Calculations on Ag₂Te₂S (C2/m) (-1.5% uniaxial strain along [010]) with DFT-r2SCAN yield a density of states within about 0.2 eV of the Fermi level of 0.417 states/eV per atom, an energy relative to the unstrained cell of 0.313 meV/atom and a uniaxial stress, positive in tension of -0.300 GPa.

With DFT-PBEsol, we obtain for V₄Cu (Fmmm) (at 12 GPa) a density of states within about 0.2 eV of the Fermi level of 1.011 states/eV per atom, a shear modulus (Hill average) of 66.28 GPa, a Young's modulus (Hill average) of 182.0 GPa, a Poisson's ratio (Hill average) of 0.373, a longitudinal speed of sound in a polycrystal of 6.620 km/s and a transverse speed of sound in a polycrystal of 2.979 km/s.

Calculations on InAl₄N₂P₃ (R3m) (-1% biaxial strain in the (0001) plane) with optPBE-vdW yield an energy relative to the unstrained cell of 2.303 meV/atom and a mean in-plane stress, positive in tension of -2.075 GPa.

Calculations on Cu₆Ge (R-3m) with BEEF-vdW yield a density of states within about 0.2 eV of the Fermi level of 0.292 states/eV per atom.

Calculations on CuInHf₂O₆ (R3) with DFT-r2SCAN (remark: doubtful) yield a hole mass (harmonic mean over directions) of 4.714 m_e.

With DFT-PBEsol, we obtain for ZnP2 (Pna21) (at 5 GPa) a hole mass (harmonic mean over directions) of 0.368 m_e. In experiments on ZnP2 (P21/c) at ambient pressure, the hole mass is 4.27 m_e (along a, exciton reflectivity and transmission spectra).

Calculations on RbKSc₂As₂O (I4mm) with DFT-r2SCAN yield a computed smallest direct gap of 0.348 eV.

Calculations on magnesium orthogermanate (Mg₂GeO₄) (C2/m) with DFT-PBEsol yield a mean electron mass of 0.32 m_e.

With DFT-r2SCAN, we obtain for Mo3InO9 (P6mm) (+1.2% uniaxial strain along [0001]) a volume of 14.4 Å³/atom.

With DFT-HSE06, we obtain for Co₂ClI₅ (Amm2) (on the lattice of V2ClI5) a computed smallest direct gap of 1.548 eV.

Calculations on Pd₃Ag₂Pb (Cmmm) with DFT-PBEsol yield an energy of formation of -0.16 eV/atom.

With DFT-PBEsol, we obtain for Mg₄SSe₃ (Pmm2) a volume of 25.2 Å³/atom.